First-principles data

With DFT (PBEsol), we obtain for Hg5S3Se2 [R-3m] a ΔEf of -0.1 eV/atom. With DFT (PBEsol), we obtain for CoMoSi [F4̄3m, cubic] ((001)-plane biaxial strain: -3%, cell clamped out of plane) a theoretical band gap of 0.0 eV. Calculations on sigma-phase AlTa₂ ([110] axis strained uniaxially by +1%) with r2SCAN meta-GGA yield an atomic volume of 17 Å³ per atom. Calculations on In2GaAlS5O [Cm] (-1.2% uniaxial strain along [010]) with DFT (PBEsol) yield a CBM effective mass of 0.19 m0. Calculations on Cd₃HgS₂Se₂ [P3m1, trigonal] (lattice fixed to that of HgZn₃S₂Se₂) with HSE06 hybrid DFT yield a theoretical band gap of 1.5 eV. With DFT (PBE), we obtain for In3Al2As5 [Cm] (+1.5% biaxial strain in the (100) plane) a unit cell dimension a of 14.04 Å, a b lattice parameter of 4.305 Å, a c of 10.54 Å, a D_calc of 4.668 g cm⁻³, an average nearest-neighbor distance of 2.571 Å and a shortest As–neighbor distance in the first coordination shell of 2.502 Å. Calculations on cubic VSrO₃ ((110) biaxial strain, ε = -1.5%) with DFT (PBE) yield a DOS within ~0.2 eV of EF of 0.333 states/eV per atom and a mean in-plane normal stress in the tension-positive convention of -5.753 GPa. With SevenNet-0 (machine-learned potential), we obtain for AuLaO₂ [P6̄m2, hexagonal] (remark: doubtful: it relaxed to a cell whose proportions differ from the given one's by over 8%) an atomic volume of 20 Å³ per atom. With GW (G₀W₀@PBE), we obtain for AlInPAs [Pmm2, orthorhombic] a theoretical minimum direct band gap of 1.497 eV. Calculations on AlGaSc₃N₅ [R3m, rhombohedral] with r2SCAN+rVV10 yield an atomic volume of 10 Å³ per atom. Calculations on GeSiO4 [P321] (+2% uniaxial strain along [0001], other dimensions held) with DFT (PBEsol) yield an average nearest-neighbor distance of 1.686 Å, a shortest Si–neighbor distance in the first coordination shell of 1.632 Å and a first-shell Si bond distance (max.) of 1.633 Å. Calculations on Mn₂AsCl [P4mm, tetragonal] ((001) biaxial strain, ε = +2.4%) with PBEsol+SOC (remark: doubtful) yield a DOS within ~0.4 eV of EF of 0.282 states/eV per atom. With SevenNet-0 (machine-learned potential), we obtain for Cd₃Mg₅S₈ [P4̄, tetragonal] ([100] axis strained uniaxially by +0.5%) an atomic volume of 24 Å³ per atom. With PBE0@PBE, we obtain for MoWSSe₃ [P3m1, trigonal] ((0001) biaxial strain, ε = +2%) a theoretical minimum direct band gap of 2.493 eV. With DFT (PBEsol), we obtain for CrWO₆ [Pmm2, orthorhombic] (lattice fixed to that of WMoO₆) (remark: doubtful) a DOS within ~0.2 eV of EF of 0.192 states/eV per atom. Calculations on hcp platinum with EAM (force field) (remark: doubtful: it relaxed to a cell whose proportions differ from the given one's by over 8%) yield an atomic volume of 15 Å³ per atom. As measured, Pt (Fm-3m) has a volume of 15.08 Å³/atom (diffraction).